formula  symmetry  system  method  result  experimental value
manganese rhodium cobalt germanide (MnRhCoGe)  F-43m, #216  uniaxial strain ε = +2% along [111]  AM05  net moment 1.25 μB/atom  MnRhCoGe (LiMgPdSn-type (Y-type) cubic Heusler, F-43m): saturation moment per atom 1.225 μB (5 K, vibrating sample magnetometry up to 50 kOe)
NbPt₂Al intermetallic  Fm-3m, #225  -  MS1  density of states within about 0.2 eV of the Fermi level 0.713 states/eV per atom; mean Fermi velocity 4.822 10⁵ m/s  -